Computed values

At the DFT (r2SCAN) level, orthorhombic ZnPdCa (space group Pnma, no. 62) shows a calculated density of 5.89 g/cm3, an energy relative to competing phases of -17 meV/atom, a cohesive energy (E_coh) of 3.20 eV/atom and a DOS(EF) of 0.35 per eV per atom.

At the DFT (r2SCAN) level, hexagonal SnFe3Ge2 (space group P6/mmm, no. 191) shows a net magnetic moment μ of 0.00 μB/atom.

At the DFT (r2SCAN) level, Sn4As3 (space group R-3m) shows a calculated density of 6.53 g/cm3, an energy relative to competing phases of 14 meV/atom, a cohesive energy (E_coh) of 3.15 eV/atom and a DOS(EF) of 0.28 per eV per atom.

At the the study of a defect (r²SCAN, against HSE06's band edges) level, Ni_Al in tetragonal Al4C2SeS (space group I-4, no. 82) shows a defect formation enthalpy at mid-gap EF under the growth conditions most favourable to the defect of 3.69 eV and a mid-gap defect formation energy minimised over sites and allowed chemical potentials of 3.69 eV.

At the DFT (r2SCAN) level, La6Mg22Al (space group Fm-3m) shows a calculated density of 2.94 g/cm3, a cohesive energy (E_coh) of 2.33 eV/atom and a DOS(EF) of 0.728 per eV per atom.

When Ba2OTe (P4/nmm) is measured, the band gap is 2.93 eV (single crystal, optical absorption edge). According to DD-r²SCANH with spin-orbit coupling, tetragonal Ba2OTe (space group P4/nmm, no. 129) has a computed VBM–CBM gap of 3.07 eV.

At the DFT (r2SCAN) level, the (110) face of tetragonal Hf3Sb (space group I-4, no. 82) shows a NH3 adsorption energy ΔE_ads in the molecular state from r2SCAN of -1.12 eV.

According to the study of a defect in HSE06 (with r²SCAN+rVV10's lattice and size correction), Mo_Bi in triclinic Bi10Ca2O17 (space group P1, no. 1) has an EC − ED (HSE06) of 0.61 eV, an acceptor transition level of the defect above the valence band maximum (HSE06) of 2.97 eV and a deepest defect level from the nearest band edge (HSE06) of 1.49 eV.

At the r²SCAN0 level, triclinic Zr7MnSrO16 (space group P1, no. 1) shows a computed VBM–CBM gap of 6.18 eV.

According to DFT (r2SCAN), hexagonal CdV2C (space group P63/mmc, no. 194) (remark: the magnetic order is undecided) has a maximum local magnetic moment of 0.08 Bohr magnetons, a saturation magnetic polarisation Js of 0.04 T, a spin polarization ratio at the Fermi energy (absolute value) of 18 % and an E(lowest non-FM order) − E(FM) of 1 meV per magnetic atom.

At the r²SCAN+U level, monoclinic NaNiSO4F (space group C2/c, no. 15) shows a maximum local magnetic moment of 1.72 Bohr magnetons, a saturation magnetic polarisation Js of 0.00 T and an E(lowest non-FM order) − E(FM) of -10 meV per magnetic atom.

At the r²SCANh level, triclinic Mo7Ca8Ba8TeF56 (space group P1, no. 1) shows a band gap calculated with the r2SCANh hybrid functional of 2.25 eV.

At the DFT (PBEsol) level, Zr2VAl3 (space group R-3m) shows a calculated density of 5.02 g/cm3, an energy relative to competing phases of 27 meV/atom and a DOS(EF) of 0.41 per eV per atom.

At the r²SCANh level, MnCd8Ge7P16 (space group I-4) shows a maximum local magnetic moment of 3.67 Bohr magnetons and a saturation magnetic polarisation Js of 0.05 T.

According to DFT (r2SCAN), tetragonal In6YCa (space group P4/mmm, no. 123) has a formation energy per atom of -0.47 eV/atom.

At the DFT (PBEsol) level, the (100) face of orthorhombic VPbKO4 (space group Pnma, no. 62) shows a VBM depth below vacuum of 5.54 eV.

According to r²SCAN+D4, the (11-1) face of monoclinic VTe2I2 (space group C2/m, no. 12) has a surface energy σ of 0.12 J/m2.

Experimentally, LiNbO3 (R3c) has a linear thermal expansion coefficient of 10 10⁻⁶/K (273 to 673 K, mean linear coefficient) and a linear thermal expansion coefficient of 15 10⁻⁶/K (single crystal, in the basal plane, 300 K). At the r²SCAN+rVV10, quasi-harmonic to first order level, ferroelectric lithium niobate shows a r2SCAN-calculated average linear thermal expansivity at room temperature of 11.9 ×10⁻⁶ K⁻¹, a r²SCAN mean coefficient of linear thermal expansion (CLTE) between 300 and 1000 K of 13.9 ×10⁻⁶ K⁻¹, a mode-averaged Grüneisen parameter at room temperature calculated with the r²SCAN functional of 1.39, a constant-volume thermal pressure coefficient at room temperature from the r2SCAN functional of 4.14 MPa/K, an αa (300 K, r2SCAN) of 15.0 ×10⁻⁶ K⁻¹ and a linear thermal expansion coefficient along the b axis at room temperature (r2SCAN) of 15.0 ×10⁻⁶ K⁻¹.

According to RPBE, the (110) face of cubic TlCdAc2 (space group Fm-3m, no. 225) has an E_ads(H) from RPBE of -0.429 eV, a RPBE adsorption energy of CO of -0.80 eV and a DFT-RPBE adsorption energy of atomic hydrogen minus that of CO of 0.37 eV.

According to the study of adsorption in HSE06+D4 (starting from r²SCAN's structures), the (001) face of tetragonal TaZrN (space group P4/nmm, no. 129) has a HSE06+D4 adsorption energy of hydrogen of 0.12 eV.

At the DFT (r2SCAN) level, tetragonal GaVNi2 (space group I4/mmm, no. 139) shows a formation energy per atom of -0.31 eV/atom.

According to r²SCAN+U, monoclinic Mn5O8 (space group C2/m, no. 12) has an OH adsorption free energy of 1.25 eV, an OER overpotential of 0.93 V and a Gibbs free energy change for converting adsorbed OH to adsorbed O of 2.16 eV.

At the DFT (r2SCAN) level, cubic PdBiSe (space group P213, no. 198) shows a shear modulus μ of 31 GPa and a Young's modulus of elasticity of 83 GPa.

At the r²SCAN+rVV10 level, monoclinic Sn2Cd2SbAs3 (space group C2, no. 5) shows a computed VBM–CBM gap of 0.00 eV.